triclinic Br2HfSe2 [P-1, No. 2] / HSE06+D3(BJ) / average volume per atom: 26.2 Å^3/atom
trigonal Al3Ga2InSb6 [P3m1, No. 156], (11-20)-plane biaxial strain: +1% / r²SCAN+SOC / average volume per atom: 30.6 Å^3/atom
monoclinic As3Mg2PPb2 [C2, No. 5] / PET-OMAD-S (machine-learned potential) / average volume per atom: 28.3 Å^3/atom
monoclinic SbScSe3 [P2_1/m, No. 11], uniaxially strained by +2% along [100] / LDA / average volume per atom: 25.2 Å^3/atom
rhombohedral Cl6NaSr2Tl [R3, No. 146] / vdW-DF2 / average volume per atom: 33.0 Å^3/atom
trigonal Al6AsP2Sb3 [P3m1, No. 156] / r²SCAN / average volume per atom: 25.2 Å^3/atom
trigonal InN3ScY [P3m1, No. 156] / PET-OMAD-S (machine-learned potential) / average volume per atom: 12.6 Å^3/atom
hexagonal boron triiodide (BI3) [P6_3/m, No. 176], P = 2 GPa / vdW-DF-C09 / average volume per atom: 31.8 Å^3/atom; vs experiment: BI3 (P63/m) at ambient pressure: volume 38.48 Å³/atom (diffraction)
trigonal Cu2Ni [P-3m1, No. 164], uniaxially strained by +1.5% along [11-20] / r²SCAN / average volume per atom: 11.1 Å^3/atom
Na3BiS4 [I-42m] / rev-vdW-DF2 / average volume per atom: 30.4 Å^3/atom
orthorhombic Cd4HgS4Te [Imm2, No. 44], (001)-plane biaxial strain: -1% / LDA / average volume per atom: 26.0 Å^3/atom
trigonal Hf2S3Se3Zr [P3m1, No. 156], P = 2 GPa / rVV10 / average volume per atom: 23.2 Å^3/atom
monoclinic BiK2Se4Y [P2/m, No. 10] / r²SCAN / average volume per atom: 29.8 Å^3/atom
orthorhombic GeTaV [Imma, No. 74] / MACE-MPA-0 (machine-learned potential) / average volume per atom: 15.3 Å^3/atom
cubic Al4MgY [F-43m, No. 216] / N12 / average volume per atom: 19.1 Å^3/atom
Na2TiTeO6 [R-3] / PBEsol / average volume per atom: 11.1 Å^3/atom
Ba4SiGeS4Se4 [Pm], +1.5% uniaxial strain along [010] / MACE-MPA-0 (machine-learned potential) / average volume per atom: 30.7 Å^3/atom
Ba2LuWO6 [C2/m] / r²SCAN / average volume per atom: 14.4 Å^3/atom
Sc2In2O [R-3m] / r²SCAN+rVV10 / average volume per atom: 18.5 Å^3/atom
Heusler AlCu2Ti, (001)-plane biaxial strain: -0.8% / r²SCAN / average volume per atom: 13.3 Å^3/atom; vs experiment: unstrained AlCu2Ti (Fm-3m): volume 13.66 Å³/atom (diffraction)
FeCo2Ga [Fm-3m] / optB86b-vdW / average volume per atom: 11.4 Å^3/atom; vs experiment: volume 11.80 Å³/atom (diffraction)
Sr3In2O6 [I4/mmm] / SevenNet-0 (machine-learned potential) / average volume per atom: 16.3 Å^3/atom
tetragonal As4Cd2SiSn [I-42m, No. 121], uniaxially strained by +2.4% along [100] / HSE12s / average volume per atom: 26.2 Å^3/atom
Heusler InPt2Sc / TM / average volume per atom: 17.4 Å^3/atom
rhombohedral BeMg2Te5Zn2 [R3m, No. 160] / r²SCAN / average volume per atom: 29.4 Å^3/atom
orthorhombic CoNi3Si8 [Cmmm, No. 65] / optB86b-vdW / average volume per atom: 13.1 Å^3/atom
In4P3Sb [Amm2], +0.75% biaxial strain in the (100) plane / PBEsol / average volume per atom: 27.8 Å^3/atom
tetragonal Fe2NiW [P4/mmm, No. 123] / optB88-vdW / average volume per atom: 11.9 Å^3/atom
orthorhombic BTe [Fmm2, No. 42] / LDA / average volume per atom: 20.6 Å^3/atom
orthorhombic Br3ClGeRb2 [Immm, No. 71] / r²SCAN / average volume per atom: 35.1 Å^3/atom
InAl3P3As [Pm] / r²SCAN / average volume per atom: 22.3 Å^3/atom
hexagonal N5Ta3V2 [P-6m2, No. 187] / SevenNet-0 (machine-learned potential) / average volume per atom: 10.2 Å^3/atom